Computed values

* monoclinic CoC2N2SeS (Cm, no. 8): N12-SX (remark: doubtful: the run may have ended in a false, metastable or unconverged electronic or spin state) largest atomic spin magnetic moment 0.853 μ_B
* monoclinic MnSbO2I (P2_1/m, no. 11), keeping the CdSbO2I lattice: r2SCAN largest atomic spin magnetic moment 4.420 μ_B
* tetragonal Ca-Mn-Bi compound CaMn2Bi2 (I4/mmm, no. 139), at a pressure of 0.5 GPa: r2SCAN largest atomic spin magnetic moment 4.299 μ_B; vs expt.: CaMn2Bi2 (trigonal CaAl2Si2-type, P-3m1) at ambient pressure: ordered moment = 3.85 μB (for Mn, neutron diffraction)
* hexagonal Ce2AuZnSi2 (cerium gold zinc silicide) (P-6m2, no. 187): HSEsol largest atomic spin magnetic moment 1.113 μ_B